Computed values

tetragonal TaSbO5 in I4mm, #107 | DFT-LDA | calculated direct band gap 1.866 eV
ZrTa7C8 in I4/mmm, +2.4% biaxial strain in the (001) plane, other dimensions held | MACE-MPA-0 (machine-learned potential) | E(ε) − E(0) 34.28 meV per atom | mean biaxial stress (tension positive) 18.87 GPa
orthorhombic SiZrO4 in Cmmm, #65 | PBE+U | cell volume per atom 10.6 Å³ per atom [measured: SiZrO4 (I41/amd): volume = 10.93 Å³/atom (diffraction)]
GeBi2SeTe3 in Imm2 | TPSS | calculated E_gap 0.00 eV
ZnSiO3 in Pnma | revPBE+D3(BJ) (remark: doubtful: it includes the strain energy of another functional's geometry) | ΔE (vs. Cm phase) -154.3 meV per atom
monoclinic WGe3O8 in C2, #5 | GGA-PBEsol | ρ 4.485 g/cc | average nearest-neighbor distance ⟨dNN⟩ 1.776 Å | unit-cell edge length a 7.959 Å | length of lattice vector b 6.137 Å | c-axis length 8.041 Å | conventional unit-cell parameter β 93.08 deg
tetragonal IrRh in P4/mmm, #123, -2.25% (001) biaxial strain | PET-OMAD-S (machine-learned potential) | E(ε) − E(0) 28.88 meV per atom | mean biaxial stress (tension positive) -14.89 GPa
tetragonal RbLaAu4O8 in I-4, #82, -3.6% (001) biaxial strain | HSE06@PBE | calculated E_gap 2.99 eV
trigonal GaBNP in P3m1, #156 | MACE-MPA-0 (machine-learned potential) | lowest ω_opt(Γ) (< 0 if imaginary) 124.5 cm⁻¹
monoclinic zinc metastannate in C2/m, #12 | GGA-PBEsol (remark: doubtful: it includes the strain energy of another functional's geometry) | E_form -1.50 eV atom⁻¹
orthorhombic CsRbSr2Cl6 in Amm2, #38, +0.5% (001) biaxial strain | GGA-PBE | cell volume per atom 34.5 Å³ per atom
tetragonal WSnO4 in P4/mmm, #123, +1.2% (110) biaxial strain | GGA-PBE (remark: doubtful) | E(ε) − E(0) 4.556 meV per atom
rhombohedral Li2NbOsS6 in R-3, #148, under 2 GPa | GGA-PBEsol | cell volume per atom 16.6 Å³ per atom
Ba3HfSn2O9 in P4/mmm, -1% biaxial strain in the (001) plane | r²SCAN | unit-cell edge length a 4.109 Å | c-axis length 12.47 Å | ρ 7.661 g/cc | average nearest-neighbor distance ⟨dNN⟩ 2.229 Å | min. Ba–1NN distance 2.906 Å | d_max from Ba to its first coordination shell 2.936 Å
cubic cuprous oxide in Pn-3m, #224, [001], [110] shear strain component = +6.75% | PET-OMat-S (machine-learned potential) | lowest ω_opt(Γ) (< 0 if imaginary) 56.18 cm⁻¹
orthorhombic silica in Pna21, #33, under uniaxial strain of +1.5% in the [001] direction | non-SCC DFTB (tight binding) | cell volume per atom 14.1 Å³ per atom [measured: unstrained SiO2 (P3221): volume = 12.56 Å³/atom (diffraction)]
rhombohedral scandium oxide in R-3c, #167, uniaxially strained by -3% along [1-100], zero transverse strain | GGA-PBEsol | E(ε) − E(0) 10.98 meV per atom | uniaxial stress σ (positive in tension) -10.36 GPa
trigonal SnSiGe2 in P3m1, #156, under uniaxial strain of -1.2% in the [11-20] direction | PET-MAD-S 1.6+D3(BJ) (machine-learned potential) | lowest ω_opt(Γ) (< 0 if imaginary) 41.52 cm⁻¹
trigonal GeSi3C3Sn in P3m1, #156 | rVV10 | E_form 0.00 eV atom⁻¹
bct indium | GGA-PBE | DOS within ~0.4 eV of EF 0.460 states/eV per atom
rhombohedral HfSi5N8 in R-3m, #166 | GGA-PBEsol | bulk modulus B0 269 GPa
trigonal AuCu5Cl6 in P3m1, #156 | GFN1-xTB (tight binding) | me* 0.90 m_0
tetragonal ZrZn2Ga in P4/mmm, #123 | GGA-PBEsol | Debye temperature from elastic wave velocities 410.1 K
orthorhombic GaAlPAs in Pmm2, #25, uniaxially strained by -2.4% along [010], zero transverse strain | GGA-PBEsol (remark: without LO-TO splitting) | highest-frequency Γ mode without LO–TO splitting 439 cm⁻¹
trigonal W2Mo2Se3Te5 in P3m1, #156 | DFT-LDA (remark: doubtful) | me* 0.46 m_0
cubic Ni4TiGeO8 in F-43m, #216, +0.75% (111) biaxial strain | GGA-PBEsol | net spin moment 0.57 μB per atom
Sb4Se5S, 2D sheet, uniaxial strain of +0.8% in the sheet plane, transverse to the shortest primitive vector | GGA-PBEsol | unit-cell edge length a 3.909 Å | length of lattice vector b 14.21 Å | average nearest-neighbor distance ⟨dNN⟩ 2.608 Å | height difference Δz between the highest and lowest atoms 6.813 Å | min. Se–1NN distance 2.617 Å | d_max from Se to its first coordination shell 3.157 Å
trigonal CdHgZn2Se4 in P3m1, #156, +3% (0001) biaxial strain | GGA-PBEsol | E(ε) − E(0) 12.22 meV per atom | mean biaxial stress (tension positive) 2.595 GPa
tetragonal Sr2GaSbO6 in P4/mbm, #127 | GGA-PBEsol | calculated direct band gap 0.829 eV
trigonal titanium dioxide in P3221, #154, -0.8% (0001) biaxial strain | PET-OMAD-S (machine-learned potential) | E(ε) − E(0) 0.505 meV per atom | mean biaxial stress (tension positive) -0.526 GPa
orthorhombic Ir3O8 in Cmmm, #65 | DFT-LDA | DOS within ~0.4 eV of EF 0.669 states/eV per atom
orthorhombic BaSr2Ru3O9 in Cmmm, #65, -4.5% (100) biaxial strain | GGA-PBE | cell volume per atom 12.1 Å³ per atom